Calculated properties

MoPt7 (P-6m2, no. 187); EAM (force field); elastic constant C44: 35.46 GPa; Voigt-Reuss-Hill Poisson ratio ν_VRH: 0.400; polycrystalline longitudinal sound velocity: 4.028 km s⁻¹; polycrystalline transverse sound velocity: 1.647 km s⁻¹; Θ_D (elastic): 223.6 K
Ti5WCo4 (P4/mmm, no. 123); PET-OMat-S (machine-learned potential); elastic constant C44: 60.83 GPa; Voigt-Reuss-Hill Poisson ratio ν_VRH: 0.348; polycrystalline longitudinal sound velocity: 5.391 km s⁻¹; polycrystalline transverse sound velocity: 2.606 km s⁻¹; Θ_D (elastic): 363.4 K
Sr3PbO4 (Pm-3m); r2SCAN; elastic constant C44: 48.15 GPa; Voigt-Reuss-Hill Poisson ratio ν_VRH: 0.261; polycrystalline longitudinal sound velocity: 5.140 km s⁻¹; polycrystalline transverse sound velocity: 2.924 km s⁻¹; Θ_D (elastic): 373.9 K
Ba2SrI6 (P-62m, no. 189); SevenNet-l3i5 (machine-learned potential); elastic constant C44: 11.58 GPa; Voigt-Reuss-Hill Poisson ratio ν_VRH: 0.374; polycrystalline longitudinal sound velocity: 2.506 km s⁻¹; polycrystalline transverse sound velocity: 1.124 km s⁻¹; Θ_D (elastic): 108.9 K
PdCuAu6 (I4/mmm, no. 139); EAM (force field); elastic constant C44: 52.12 GPa; Voigt-Reuss-Hill Poisson ratio ν_VRH: 0.405; polycrystalline longitudinal sound velocity: 3.476 km s⁻¹; polycrystalline transverse sound velocity: 1.390 km s⁻¹; Θ_D (elastic): 185.7 K
CaNa2Se2 (P-3m1, no. 164); PET-OMAD-S (machine-learned potential); elastic constant C44: 23.45 GPa; Voigt-Reuss-Hill Poisson ratio ν_VRH: 0.259; polycrystalline longitudinal sound velocity: 4.306 km s⁻¹; polycrystalline transverse sound velocity: 2.456 km s⁻¹; Θ_D (elastic): 276.9 K
VMoPd8 (P4/m); SevenNet-0 (machine-learned potential); elastic constant C44: 78.37 GPa; Voigt-Reuss-Hill Poisson ratio ν_VRH: 0.419; polycrystalline longitudinal sound velocity: 4.455 km s⁻¹; polycrystalline transverse sound velocity: 1.661 km s⁻¹; Θ_D (elastic): 226.9 K
CuNiS2 (P6_3/mmc, no. 194); MACE-MPA-0 (machine-learned potential); elastic constant C44: 16.79 GPa; Voigt-Reuss-Hill Poisson ratio ν_VRH: 0.331; polycrystalline longitudinal sound velocity: 4.936 km s⁻¹; polycrystalline transverse sound velocity: 2.480 km s⁻¹; Θ_D (elastic): 323.7 K
ordered ZnS0.75Se0.25 (P-4m2, no. 115); Stillinger-Weber (force field); elastic constant C44: 30.20 GPa; Voigt-Reuss-Hill Poisson ratio ν_VRH: 0.349; polycrystalline longitudinal sound velocity: 5.179 km s⁻¹; polycrystalline transverse sound velocity: 2.491 km s⁻¹; Θ_D (elastic): 304.1 K
CsRbZn2SbP (P-3m1); PET-OMat-S (machine-learned potential); elastic constant C44: 10.69 GPa; Voigt-Reuss-Hill Poisson ratio ν_VRH: 0.229; polycrystalline longitudinal sound velocity: 3.418 km s⁻¹; polycrystalline transverse sound velocity: 2.025 km s⁻¹; Θ_D (elastic): 209.5 K
GaIn4AsBi4 (R3m, no. 160); PET-OMat-S (machine-learned potential); elastic constant C44: 12.98 GPa; Voigt-Reuss-Hill Poisson ratio ν_VRH: 0.311; polycrystalline longitudinal sound velocity: 2.799 km s⁻¹; polycrystalline transverse sound velocity: 1.467 km s⁻¹; Θ_D (elastic): 146.6 K
BaCa2Zn2MgCd (R3m, no. 160); PET-OMAD-S (machine-learned potential); elastic constant C44: 12.99 GPa; Voigt-Reuss-Hill Poisson ratio ν_VRH: 0.337; polycrystalline longitudinal sound velocity: 2.945 km s⁻¹; polycrystalline transverse sound velocity: 1.461 km s⁻¹; Θ_D (elastic): 157.7 K
Ta2W3Ru4 (P-3m1); PET-OMat-S (machine-learned potential); elastic constant C44: 61.26 GPa; Voigt-Reuss-Hill Poisson ratio ν_VRH: 0.364; polycrystalline longitudinal sound velocity: 4.678 km s⁻¹; polycrystalline transverse sound velocity: 2.163 km s⁻¹; Θ_D (elastic): 288.9 K
LaPt2Zn2 (P4/mmm); MACE-MPA-0 (machine-learned potential); elastic constant C44: 30.50 GPa; Voigt-Reuss-Hill Poisson ratio ν_VRH: 0.362; polycrystalline longitudinal sound velocity: 3.512 km s⁻¹; polycrystalline transverse sound velocity: 1.634 km s⁻¹; Θ_D (elastic): 202.1 K
TiRu2Ni (P4/mmm, no. 123), at the lattice parameters of WRu2Ni; MACE-MPA-0 (machine-learned potential); elastic constant C44: 125.0 GPa; Voigt-Reuss-Hill Poisson ratio ν_VRH: 0.344; polycrystalline longitudinal sound velocity: 5.199 km s⁻¹; polycrystalline transverse sound velocity: 2.536 km s⁻¹; Θ_D (elastic): 356.0 K
Ni3Sb (Pm-3m, no. 221); WC; elastic constant C44: 76.27 GPa; Voigt-Reuss-Hill Poisson ratio ν_VRH: 0.334; polycrystalline longitudinal sound velocity: 5.361 km s⁻¹; polycrystalline transverse sound velocity: 2.679 km s⁻¹; Θ_D (elastic): 385.2 K
Co2Pt3Ni2 (R3m, no. 160); MACE-MPA-0 (machine-learned potential); elastic constant C44: 65.61 GPa; Voigt-Reuss-Hill Poisson ratio ν_VRH: 0.332; polycrystalline longitudinal sound velocity: 4.756 km s⁻¹; polycrystalline transverse sound velocity: 2.388 km s⁻¹; Θ_D (elastic): 335.5 K
La4Tl2O (I4/mmm, no. 139); MACE-MPA-0 (machine-learned potential); elastic constant C44: 14.74 GPa; Voigt-Reuss-Hill Poisson ratio ν_VRH: 0.323; polycrystalline longitudinal sound velocity: 3.163 km s⁻¹; polycrystalline transverse sound velocity: 1.616 km s⁻¹; Θ_D (elastic): 173.9 K
MgZrPdCd (F-43m, no. 216); r2SCAN; elastic constant C44: 53.61 GPa; Voigt-Reuss-Hill Poisson ratio ν_VRH: 0.351; polycrystalline longitudinal sound velocity: 4.552 km s⁻¹; polycrystalline transverse sound velocity: 2.181 km s⁻¹; Θ_D (elastic): 274.5 K
Mg4Sc2N (I4/mmm, no. 139); PET-OMat-S (machine-learned potential); elastic constant C44: 33.41 GPa; Voigt-Reuss-Hill Poisson ratio ν_VRH: 0.253; polycrystalline longitudinal sound velocity: 6.525 km s⁻¹; polycrystalline transverse sound velocity: 3.754 km s⁻¹; Θ_D (elastic): 448.6 K
V2PtAuNi8 (P-4m2, no. 115); MACE-MPA-0 (machine-learned potential); elastic constant C44: 102.6 GPa; Voigt-Reuss-Hill Poisson ratio ν_VRH: 0.314; polycrystalline longitudinal sound velocity: 5.657 km s⁻¹; polycrystalline transverse sound velocity: 2.947 km s⁻¹; Θ_D (elastic): 425.5 K
Fe9Al2Si (P-3m1, no. 164); PET-OMat-S (machine-learned potential); elastic constant C44: 46.03 GPa; Voigt-Reuss-Hill Poisson ratio ν_VRH: 0.338; polycrystalline longitudinal sound velocity: 5.531 km s⁻¹; polycrystalline transverse sound velocity: 2.736 km s⁻¹; Θ_D (elastic): 400.1 K
Ta3Cr3Ge2 (R32, no. 155); PET-OMat-S (machine-learned potential); elastic constant C44: 87.82 GPa; Voigt-Reuss-Hill Poisson ratio ν_VRH: 0.299; polycrystalline longitudinal sound velocity: 4.925 km s⁻¹; polycrystalline transverse sound velocity: 2.638 km s⁻¹; Θ_D (elastic): 357.7 K
Y6WSe12 (R-3, no. 148); PET-OMAD-S (machine-learned potential); elastic constant C44: 26.75 GPa; Voigt-Reuss-Hill Poisson ratio ν_VRH: 0.318; polycrystalline longitudinal sound velocity: 3.838 km s⁻¹; polycrystalline transverse sound velocity: 1.982 km s⁻¹; Θ_D (elastic): 224.7 K
ordered Sr2Ir2GaSn0.5Ge0.5 (I4mm, no. 107); PET-OMAD-S (machine-learned potential); elastic constant C44: 29.33 GPa; Voigt-Reuss-Hill Poisson ratio ν_VRH: 0.211; polycrystalline longitudinal sound velocity: 3.397 km s⁻¹; polycrystalline transverse sound velocity: 2.055 km s⁻¹; Θ_D (elastic): 236.9 K
ordered GaP0.4As0.2Sb0.4 (R3m, no. 160); PET-MAD-S 1.6 (machine-learned potential); elastic constant C44: 34.03 GPa; Voigt-Reuss-Hill Poisson ratio ν_VRH: 0.244; Vickers hardness (empirical model): 5.717 GPa; polycrystalline longitudinal sound velocity: 4.718 km s⁻¹; polycrystalline transverse sound velocity: 2.745 km s⁻¹; Θ_D (elastic): 313.9 K
CrPt6P (P4/mmm, no. 123); MACE-MPA-0 (machine-learned potential); elastic constant C44: 56.72 GPa; Voigt-Reuss-Hill Poisson ratio ν_VRH: 0.382; polycrystalline longitudinal sound velocity: 4.101 km s⁻¹; polycrystalline transverse sound velocity: 1.794 km s⁻¹; Θ_D (elastic): 243.9 K
CdMnGe (P4/nmm); MACE-MPA-0 (machine-learned potential); elastic constant C44: 11.31 GPa; highest phonon frequency at q = 0 for the cell used in the calculation: 208.7 cm⁻¹; Voigt-Reuss-Hill Poisson ratio ν_VRH: 0.358; polycrystalline longitudinal sound velocity: 3.372 km s⁻¹; polycrystalline transverse sound velocity: 1.586 km s⁻¹; Θ_D (elastic): 204.6 K
wurtzite InAs (P63mc); PET-OMat-S+D3(BJ) (machine-learned potential); elastic constant C44: 20.99 GPa; Voigt-Reuss-Hill Poisson ratio ν_VRH: 0.298; Vickers hardness (empirical model): 3.718 GPa; polycrystalline longitudinal sound velocity: 3.940 km s⁻¹; polycrystalline transverse sound velocity: 2.115 km s⁻¹; Θ_D (elastic): 229.9 K; vs experiment: InAs (F-43m): Poisson's ratio = 0.282 (isotropic average of measured elastic constants), microindentation hardness = 380 kgf/mm², longitudinal speed of sound = 4.35 km/s, transverse speed of sound = 2.35 km/s; InAs (cubic, F-43m): Debye temperature = 248 K (300 K)
Zr5Mn3 (P4/mmm, no. 123); PET-OMat-S (machine-learned potential); elastic constant C44: 6.46 GPa; Voigt-Reuss-Hill Poisson ratio ν_VRH: 0.407
ZrVCu2Si4 (P4mm, no. 99); PET-OMat-S (machine-learned potential); elastic constant C44: 102.2 GPa; Voigt-Reuss-Hill Poisson ratio ν_VRH: 0.254; polycrystalline longitudinal sound velocity: 6.618 km s⁻¹; polycrystalline transverse sound velocity: 3.799 km s⁻¹; Θ_D (elastic): 518.7 K
YIr2Zn3 (P6/mmm, no. 191); PET-OMAD-S (machine-learned potential); elastic constant C44: 62.87 GPa; Voigt-Reuss-Hill Poisson ratio ν_VRH: 0.328; polycrystalline longitudinal sound velocity: 4.421 km s⁻¹; polycrystalline transverse sound velocity: 2.235 km s⁻¹; Θ_D (elastic): 294.0 K